DFT results

calcite calcium carbonate (space group R-3c, rhombohedral), Cu-on-Ca substitution (CuCa), 25% Cu doping by DFT-PBEsol -> lattice constant a 4.988 Å, lattice constant c 16.50 Å, mean distance from the doped site to its 6 nearest neighbours 2.144 Å, change in volume per atom -6.095 %
cristobalite-type BPO4 (space group I-4), neutral P-on-B antisite, 30-atom cell by DFT (r2SCAN) -> mean outward shift of the defect site's first shell of neighbours 0.125 Å, largest shift of a host atom 0.676 Å
SiO2 (space group C2), N substituting for O (site 5 of 5), 4.17% N by HSE06@PBE -> calculated widest gap near the Fermi level 3.742 eV, calculated gap between filled and empty levels 2.723 eV, net spin moment of the cell 1 μB, largest spin moment on one atom 0.283 μB [observed: undoped SiO2 (quartz, P3121): band gap = 9.0 eV (approximate)]
2H-tungsten telluride by rev-vdW-DF2 -> volume 25.6 Å³ per atom
ordered MoS0.75SeTe0.25 (space group P3m1, trigonal), neutral missing S atom (VS) (site 1 of 3), calculated in a cell of 48 atoms by PBE+D3(BJ) -> mean outward shift of the defect site's first shell of neighbours -0.018 Å, largest shift of a host atom 0.054 Å
WGeSi, (110) slab, around 14 Å in thickness by DFT-PBEsol -> work function 4.45 eV
double perovskite TaScBa2O6 (space group Fm-3m, cubic) by DFT (LDA) -> volume 13.4 Å³ per atom
ZrTi4N5 (space group R-3m), neutral Zr vacancy, 40-atom cell by r2SCAN+D3(BJ)-ATM -> density of states within about 0.4 eV of the Fermi level 0.369 states/eV per atom
ordered Si0.75Ge0.25 (space group P-4m2, tetragonal) by DFT (r2SCAN) -> volume 20.7 Å³ per atom
ordered In0.6Ga0.4P0.4As0.6(11-20) surface (space group R3m, rhombohedral), film 4.1 angstroms in thickness by DFT (r2SCAN) -> electron affinity 3.57 eV
bismuthinite (bismuth trisulfide) by DFT-PBEsol -> density 7.038 g/cm³, mean distance to the nearest neighbour 2.678 Å, lattice constant a 11.19 Å, lattice constant b 3.966 Å, lattice constant c 10.94 Å, mean distance from S to its 3 nearest neighbours 2.784 Å [observed: density = 6.81 g/cm³ (orthorhombic), a = 11.322 Å (powder X-ray diffraction, on the paper's own axes)]
WVN2(100) surface (space group Imm2, orthorhombic), film 8.4 angstroms in thickness by r2SCAN+SOC -> work function 4.58 eV
Mn5O8 (space group C2/m, monoclinic), neutral missing O atom (VO) (site 2 of 3), calculated in a cell of 26 atoms by optB88-vdW -> net spin moment of the cell 0.000 μB, largest spin moment on one atom 4.159 μB
Ge2N2O(010) surface (space group Cmc2_1, orthorhombic), film 5.8 angstroms in thickness by HSE06@PBE -> calculated smallest direct gap 2.599 eV
corundum-type indium sesquioxide(10-11) surface, film 6.9 angstroms in thickness by HSE06@PBE -> electron affinity 6.21 eV [observed: In2O3 (Ia-3): electron affinity = 4.3 eV]
Cu2Al3 (space group I4/mmm), Cd substituting for Al (next to 8 Al and 4 Cu), 1 in 15 by DFT (LDA) -> density of states within about 0.4 eV of the Fermi level 0.337 states/eV per atom
ordered Mg0.25Zn0.625Cd0.125O (space group Pm, monoclinic) by WC -> hole mass (harmonic mean over directions) 0.670 m_e, energy of mixing from MgZn3O4 and MgCd3O4 in the Pm structure 14.12 meV/atom
MgO (space group Fm-3m), neutral He interstitial, 32-atom cell, O-rich by r2SCAN+rVV10 -> defect formation energy 3.43 eV
PtPdSi2 (space group Pmn21), (100) surface, 5.3 Å film by DFT-PBEsol -> mean distance to the nearest neighbour 2.383 Å, distance between the film's outermost nuclei 3.389 Å, shortest distance between two atoms 2.362 Å
GaTeCl (space group Pnnm, orthorhombic), 2D form, 1 monolayer by PBE+D3(BJ) -> calculated band gap 2.31 eV
BaSrTi2O6 (space group Fm-3m) by GW (G₀W₀@PBE) -> calculated band gap 3.15 eV [observed: Ba0.5Sr0.5TiO3 (alloy, Pm-3m): optical gap = 3.2 eV (film, spin-coated at 8000 rpm on Si, annealed at 850 C, Tauc plot from reflectance)]
CrSi (space group P213), neutral H interstitial, 32-atom cell, Cr-rich by revTPSS (remark: doubtful: it includes the strain energy of another functional's geometry) -> defect formation energy 0.20 eV
calcite-type chromium(III) borate, Sn-on-Cr substitution (SnCr), site fraction 1/8 by PBE+U -> net spin moment of the cell 22 μB, largest spin moment on one atom 3.189 μB
Bi3SbSe4Te2, 2D form by DFT-PBE -> ionization potential 5.76 eV